Calculated properties

At the PBEsol level, Fe2Mn in I4/mmm (remark: doubtful) shows an average volume per atom of 10 Å³/atom.
At the MACE-MPA-0 (machine-learned potential) level, Sn<sub>3</sub>CdPb<sub>2</sub>Te<sub>6</sub> in P4/mmm (+0.5% uniaxial strain parallel to [110]) shows an average volume per atom of 33 Å³/atom.
At the SevenNet-0 (machine-learned potential) level, Th3Au4 in R-3 shows an average volume per atom of 25 Å³/atom.
At the EAM (force field) level, AuPt in R-3m shows an average volume per atom of 17 Å³/atom.
According to PBEsol, Al<sub>2</sub>MnO<sub>4</sub> spinel in Fd-3m ((001) in-plane biaxial strain of -2.4%) has an average volume per atom of 10 Å³/atom.
According to r2SCAN, AgOsYLu in F-43m has an average volume per atom of 21 Å³/atom.
According to PET-MAD-S 1.6 (machine-learned potential), Nb<sub>3</sub>CN<sub>2</sub> in P-3m1 ((0001) in-plane biaxial strain of +1.2%) has an average volume per atom of 11 Å³/atom.
According to r2SCAN, beta-GeTe has an average volume per atom of 27 Å³/atom. In experiments on it, the volume is 27.16 Å³/atom (diffraction).
At the LDA level, galena (PbS) shows an average volume per atom of 25 Å³/atom. Measurements on it find a volume of 26.06 Å³/atom (250 K, diffraction).
According to PET-MAD-S 1.6 (machine-learned potential), h-ScN (-2% uniaxial strain parallel to [0001]) has an average volume per atom of 13 Å³/atom. In experiments on unstrained ScN (Fm-3m), the volume is 11.46 Å³/atom (diffraction).
According to PET-OMat-S (machine-learned potential), ZrHf<sub>2</sub>CN<sub>2</sub> in P-3m1 (+3% uniaxial strain parallel to [0001]) has an average volume per atom of 12 Å³/atom.
At the optB88-vdW level, Ni2AsSb in P-6m2 (remark: doubtful: the cell isn't fully relaxed) shows an average volume per atom of 17 Å³/atom.
According to SCC-DFTB (tight binding), C in Ia-3 (-1.2% biaxial strain in the (110) plane) has an average volume per atom of 5 Å³/atom. Measurements on unstrained C (Fd-3m) find a volume of 5.67 Å³/atom (diffraction).
At the Stillinger-Weber (force field) level, ordered CdS<sub>0.75</sub>Se<sub>0.25</sub> in P3m1 (at a pressure of 3 GPa) shows an average volume per atom of 24 Å³/atom.
At the PBEsol level, CoRh in R-3m (+0.8% uniaxial strain parallel to [0001]) shows an average volume per atom of 12 Å³/atom.
At the PET-MAD-S 1.6 (machine-learned potential) level, AgCd in Pm-3m shows an average volume per atom of 19 Å³/atom. When AgCd (Pm-3m) is measured, the volume is 18.46 Å³/atom (diffraction).
At the rigid-ion Morse (force field) level, ordered Mg<sub>0.5</sub>Zn<sub>0.5</sub>O in Pmn2<sub>1</sub> (-3% uniaxial strain parallel to [010]) shows an average volume per atom of 12 Å³/atom.
According to PBEsol, Ba2AlTaO6 in Fm-3m (started as Fm-3m) has an average volume per atom of 13 Å³/atom.
At the LDA level, TiO<sub>2</sub>(B) in C2/m ((001) in-plane biaxial strain of +0.8%) shows an average volume per atom of 12 Å³/atom. Experiment gives unstrained TiO2 (P42/mnm) a volume of 10.40 Å³/atom (diffraction).
At the PBE level, Ni<sub>2</sub>Pd<sub>2</sub>Pt<sub>3</sub> in R3m shows an average volume per atom of 14 Å³/atom.
At the PET-MAD-S 1.6 (machine-learned potential) level, PdAuSn6Bi2 in P2 (+2.4% biaxial strain in the (100) plane) shows an average volume per atom of 27 Å³/atom.
At the PET-OMat-S (machine-learned potential) level, NiIrTi<sub>2</sub>Si<sub>2</sub> in P2<sub>1</sub>/m (-1.5% uniaxial strain parallel to [001]) shows an average volume per atom of 14 Å³/atom.
According to r2SCAN, InY<sub>3</sub>N<sub>4</sub> in R-3m has an average volume per atom of 14 Å³/atom.
According to PBE, NbTa<sub>2</sub>SbO<sub>10</sub> in Amm2 has an average volume per atom of 18 Å³/atom.
According to PET-OMat-S (machine-learned potential), Zn<sub>2</sub>MgO<sub>3</sub> in P3m1 ((10-10) in-plane biaxial strain of +1.5%) has an average volume per atom of 13 Å³/atom.
At the PBEsol level, In4GaAs2Sb3 in R3m shows an average volume per atom of 31 Å³/atom.
According to PBE, Pt in Fm-3m has an average volume per atom of 16 Å³/atom. Measurements on it find a volume of 15.09 Å³/atom (diffraction).
At the PBEsol level, TlCa<sub>2</sub>Li in Fm-3m shows an average volume per atom of 28 Å³/atom.
At the RPBE level, B2 RuAl shows an average volume per atom of 14 Å³/atom. As measured, RuAl (Pm-3m) has a volume of 13.39 Å³/atom (diffraction).
According to PBEsol, ordered Sr<sub>0.5</sub>Ca<sub>0.5</sub>MnBi<sub>2</sub> in P4mm (remark: not the ground state) has an average volume per atom of 27 Å³/atom.
At the PET-OMat-S (machine-learned potential) level, Ti<sub>4</sub>CN<sub>3</sub> in C2/m ((001) in-plane biaxial strain of +2.4%) shows an average volume per atom of 10 Å³/atom.
At the PET-MAD-S 1.6 (machine-learned potential) level, PbVS<sub>2</sub> in P6<sub>3</sub>/mmc ((11-20) in-plane biaxial strain of -1%) shows an average volume per atom of 20 Å³/atom.